crystal; symmetry; method; remark; calculated energy gap [eV]; measured
Rb2LiYF6; Fm-3m; hybrid DFT (HSE06); -; 9.3; -
Na2TlGaTe4; #121; hybrid DFT (HSE06); -; 0.5; -
LiAsTe2; #9; hybrid DFT (HSE06); -; 0.6; -
PbGeTe2; #160; hybrid DFT (HSE06); -; 1.1; -
Rb7Au3W2O8; #8; hybrid DFT (HSE06); -; 3.2; -
CsErZnTe3; Cmcm; hybrid DFT (HSE06); 4f levels left out; 2.1; band gap = 2.12 eV (approximate value)
CuGa2Si2As5; C2; an optimally tuned hybrid with spin-orbit coupling; -; 1.3; -
InGeSe3; #148; hybrid DFT (HSE06); -; 1.4; -
monoclinic nickel diphosphide; -; hybrid DFT (HSE06); -; 1.2; optical gap = 0.73 eV (300 K, direct)
KYCdTe3; #63; DD-r2SCANH with spin-orbit coupling; -; 2.4; -
TlAs; #63; DFT (r2SCAN); -; 0.0; -
CsSc(SO4)2; P-3m1; r2SCAN+rVV10; -; 4.8; -
Ra2P2S6; #2; G0W0 with spin-orbit coupling; -; 4.5; -
PbZrBr2; P-3m1; r2SCAN+rVV10; -; 0.0; -
wolframite-type gallium tantalate; -; hybrid DFT (HSE06); -; 5.2; band gap = 4.61 eV (powder, diffuse reflectance)
Sr2ScTaO6; #87; DFT (r2SCAN); -; 4.0; -
TaO(AsO4); #85; evGW0; -; 6.4; -
HgGaF4; #2; hybrid DFT (HSE06); -; 4.0; -
Sr2IrNbO6; #87; hybrid DFT (HSE06); -; 2.6; -
GaGe2Br4F3; #187; hybrid DFT (HSE06); -; 0.4; -
NaTlO; #87; DD-r2SCANH with spin-orbit coupling; -; 2.0; -
Y2SiI; Fd-3m; DFT (r2SCAN); -; 0.0; -
matlockite-type lead fluorobromide; -; hybrid DFT (HSE06); -; 3.6; -
NbVO5; #63; hybrid DFT (HSE06); -; 2.4; -
NbMoO5Cl; #8; hybrid DFT (HSE06); -; 3.2; -
Na2LiGa3Te6; #122; DD-r2SCANH with spin-orbit coupling; -; 2.7; -
Ba3InN; #12; DFT (r2SCAN); -; 0.0; -
potassium hydrosulfide (KHS); #160; hybrid DFT (HSE06); -; 4.5; -
Li2BiSeBr3; #160; optB86b-vdW; -; 1.4; -
CaBeZnAs2; #156; GW (G0W0@r2SCAN); -; 1.6; -
CaPdF4; #88; DFT (r2SCAN); -; 1.3; -
calcium tungstate (CaWO4); #13; hybrid DFT (HSE06); -; 5.0; -